With SevenNet-0 (machine-learned potential), we obtain for monoclinic Ag₂AlBiO₄ (P2/m, #10) an incompressibility of 107 GPa.

Calculations on monoclinic TlInZn₂Bi₂ (Cm, #8) with mBEEF yield an average DOS within approximately ±0.4 eV of the Fermi level of 0.396 states/eV per atom.

Calculations on trigonal H₂Cd₂O₃ (P3̄m1, #164) with DSH yield a theoretical E_g of 2.87 eV.

Calculations on C19H14F6N2 (P-1) with rVV10 (remark: doubtful: the cell isn't fully relaxed) yield a harmonic mean of the directional hole effective masses of 4.934 m_e.

Calculations on monoclinic La₄SnPbO₁₀ (P2/m, #10) with PBEsol yield an electron band mass of 0.39 m_e.

With TM, we obtain for A15 V₃Pt (at 4.5 GPa) a mean atomic volume of 13.4 Å³/atom. In experiments on V3Pt (Pm-3n) at ambient pressure, the volume is 13.95 Å³/atom (diffraction).

With MACE-MPA-0 (machine-learned potential), we obtain for Ti2InTe4 (P2/m) a mean atomic volume of 31.1 Å³/atom.

With r²SCAN, we obtain for cubic MoCu₃Se₄ (P4̄3m, #215) an incompressibility of 36 GPa.

Calculations on rhombohedral KNaSrCaCl₆ (R3, #146) with MACE-MPA-0 (machine-learned potential) yield a formation energy of -2.33 eV per atom.

Calculations on triclinic C₁₄H₈Hg₂I₄S₆ (P1̄, #2) (+2.25% biaxial strain in the (001) plane) with HSE06+D3 yield a theoretical E_g of 2.72 eV.

With r²SCAN, we obtain for 4H-Ge (P63/mmc) a lowest optical phonon frequency at Γ (imaginary shown as negative) of 50.87 1/cm.

Calculations on CoPtAl2 (P21) with HSE06 yield a theoretical E_g of 0.00 eV.